Simulation summary

Compound & Space group & Case & Functional & Remark & Result & observed \\
\hline
V$_{6}$As$_{5}$P & P-62m, no. 189 & at 1.5 GPa & DFT-PBEsol & - & volumetric strain -0.991 % & - \\
MgZn & Pmma, no. 51 & - & DFT-PBE & doubtful & lowest optical phonon frequency at Γ (imaginary shown as negative) 71.15 1/cm & - \\
BaCaTi2O6 & Imm2 & -2% biaxial strain in the (001) plane & DFT-PBEsol & - & volume per atom 11.9 Å^3/atom & - \\
LiV$_{2}$O$_{4}$ & Fd-3m, no. 227 & +1.5% biaxial strain parallel to (001) & DFT-r2SCAN & - & magnetization M 0.43 Bohr magnetons per atom & - \\
K8LiAlP4 & C2/m & +0.5% biaxial strain in the (010) plane & DFT-PBE & - & cell parameter a 18.34 Å; b-axis length 5.680 Å; cell parameter along the c axis 9.966 Å; D$_{calc}$ 1.527 g/cc; mean distance to the closest neighbouring atom 2.845 Å; shortest P–neighbor distance in the first coordination shell 2.202 Å & - \\
SnPtS$_{4}$ & C2/m, no. 12 & +3% biaxial strain parallel to (001) & PBE+D3(BJ) & - & longest center-to-vertex distance in the S coordination polyhedron 2.593 Å; strain perpendicular to the (001) plane -1.165 % & - \\
Sn3TeSe5 & P3m1 & - & PBE+D3(BJ) & - & D$_{calc}$ 6.163 g/cc; mean distance to the closest neighbouring atom 2.758 Å; cell parameter a 3.863 Å; cell parameter along the c axis 18.32 Å; mean Sn-site bond distance (CN = 6) 2.769 Å & - \\
orthorhombic SiSe2 & Ibam & -0.5% biaxial strain in the (100) plane & r2SCAN+rVV10 & - & hole effective mass m$_{h}$* harmonically averaged over directions 1.281 m_e & - \\
Cs$_{2}$BrI & P4/mmm, no. 123 & - & HSE06@PBE & - & calculated smallest direct gap 4.637 eV & - \\
In$_{3}$As$_{2}$Sb & P3m1, no. 156 & - & DFT-PBE & without LO-TO splitting & highest Γ-point phonon frequency 198 1/cm & - \\
B$_{4}$N$_{3}$P & P-6m2, no. 187 & - & PBE+D3(BJ) & doubtful: the gap is so narrow that the bands may be inverted & electron effective mass m* 0.06 m_e & - \\
alpha-silicon nitride & - & +2% biaxial strain parallel to (0001) & DFT-PBE & - & calculated bandgap 4.27 eV & unstrained Si3N4 (P31c): optical gap 5.6 eV (powder, diffuse reflectance edge) \\
GeTi$_{2}$O$_{6}$ & C222, no. 21 & - & rigid-ion Morse (force field) & - & lowest optical phonon frequency at Γ (imaginary shown as negative) 13.25 1/cm & - \\
chromium dibromide & P-3m1, no. 164 & at 3 GPa & DFT-HSE06 & - & calculated bandgap 0.00 eV & - \\
Hf$_{3}$Ti$_{3}$N$_{4}$ & R32, no. 155 & at 8 GPa & DFT-PBEsol & - & electronic density of states near the Fermi level (within about 0.2 eV) 0.391 states/eV per atom & - \\
η-AuSn$_{4}$ & Ccce, no. 68 & - & PET-OMAD-S (machine-learned potential) & - & enthalpy of formation -0.11 eV per atom & AuSn4 (η, PtSn4 type, Aea2): formation enthalpy -39.5 kJ/mol, or -0.0819 eV/atom \\
beta-cobalt & - & - & WC & - & total density of states (TDOS) at E$_{F}$ 1.180 states/eV per atom; mean Fermi speed 3.765 10⁵ m/s; spin polarisation in the vicinity of the Fermi level -74.88 %; shear modulus (VRH average) 109.9 GPa; isotropic Young's modulus in the Voigt–Reuss–Hill (VRH) scheme 285.7 GPa; single-crystal elastic constant C11 324.8 GPa & Young's modulus 199.7 GPa (β (fcc), 298 K), C11 225 GPa (298 K); Co (hcp, P63/mmc): shear modulus 76.4 GPa \\
InGaS3 & R-3 & - & DFT-PBE & - & bulk modulus K 76 GPa & - \\
Mg2SbBr & R-3m & - & DFT-PBE & - & volume per atom 27.2 Å^3/atom & - \\
alpha-tin(II) selenide & Pnma, no. 62 & - & HSE06@PBE & doubtful & calculated smallest direct gap 1.393 eV & smallest direct gap 1.3 eV (bulk) \\
Li2TaNbO6 & R3 & - & DFT-PBE & - & cell parameter a 5.189 Å; cell parameter along the c axis 13.96 Å; D$_{calc}$ 5.873 g/cc; mean distance to the closest neighbouring atom 1.940 Å & - \\
SnGe3HfSiN8 & Pm & +1.5% uniaxial strain along [100], other dimensions held & DFT-PBE & - & mean distance to the closest neighbouring atom 1.870 Å; shortest Ge–neighbor distance in the first coordination shell 1.859 Å; longest center-to-vertex distance in the Ge coordination polyhedron 1.948 Å & - \\
HfTiZr$_{2}$S$_{8}$ & C222, no. 21 & +3% biaxial strain parallel to (100) & PET-OMat-S (machine-learned potential) & - & volume per atom 24.2 Å^3/atom & - \\
WZ indium(III) phosphide & - & - & GFN1-xTB (tight binding) & - & volume per atom 26.7 Å^3/atom & InP (F-43m): volume 25.03 Å³/atom (diffraction) \\